First-principles data

| Formula | Symmetry | Case | measured | Theory | V/N [Å3/atom] |
|---|---|---|---|---|---|
| orthorhombic CdBeO2 | Pna21, No. 33 | - | - | r²SCAN | 10.5 |
| monoclinic TaNb2Te5 | C2/m, No. 12 | - | - | rev-vdW-DF2 | 25.5 |
| triclinic La2SiN2S2 | P-1, No. 2 | - | - | r2SCAN+rVV10 | 20.3 |
| triclinic AlVSeS3 | P-1, No. 2 | - | - | r2SCAN+rVV10 | 21.9 |
| orthorhombic Be4SiO3N2 | Cmc21, No. 36 | - | - | r²SCAN | 7.6 |
| HfTe3 | P21/m | - | - | optB86b-vdW | 28.7 |
| Cu3VO3 | P-31m | - | - | r2SCAN+U | 11.2 |
| rhombohedral Mg2CoNi3 | R-3m, No. 166 | - | - | r²SCAN | 13.0 |
| trigonal GaTiO3 | P-31m, No. 162 | - | - | r2SCAN+U | 13.4 |
| monoclinic CsTe3I | C2/m, No. 12 | - | - | r²SCAN | 48.4 |
| triclinic InAlNbSe5 | P1, No. 1 | - | - | r2SCAN+rVV10 | 25.4 |
| triclinic GaNbMoO7 | P-1, No. 2 | - | - | r2SCAN+rVV10 | 11.1 |
| Si3S4 | C2 | - | - | r2SCAN+rVV10 | 21.6 |
| SnIr2O7 | P21/c | - | - | r2SCAN+rVV10 | 11.0 |
| Co2In2Si3 | P-3m1 | - | - | r²SCAN | 16.2 |
| rhombohedral CuTi2SbO6 | R3, No. 146 | - | - | r2SCAN+rVV10 | 11.2 |
| tetragonal VF2 | P42/mnm, No. 136 | - | volume = 12.44 Å³/atom (diffraction) | r2SCAN+U+rVV10 | 12.4 |
| monoclinic Ag3PO4 | C2/c, No. 15 | spin-paired calculation | Ag3PO4 (P-43n): volume = 13.68 Å³/atom (diffraction) | r2SCAN+rVV10 | 13.6 |
| SnGeSe3 | C2/m | - | - | rev-vdW-DF2 | 27.9 |
| B1 LaBi | - | - | - | r²SCAN | 37.0 |
| TaCo3CuAs4 | Pm | - | - | r2SCAN+rVV10 | 14.8 |
| monoclinic K2Ag4S3 | C2/m, No. 12 | - | volume = 22.82 Å³/atom (diffraction) | r2SCAN+rVV10 | 22.3 |
| cubic LiH | F-43m, No. 216 | - | LiH (Fm-3m): volume = 8.45 Å³/atom (diffraction) | r2SCAN+rVV10 | 9.8 |
| tetragonal Fe2CuGe | P4/mmm, No. 123 | - | - | r²SCAN | 12.3 |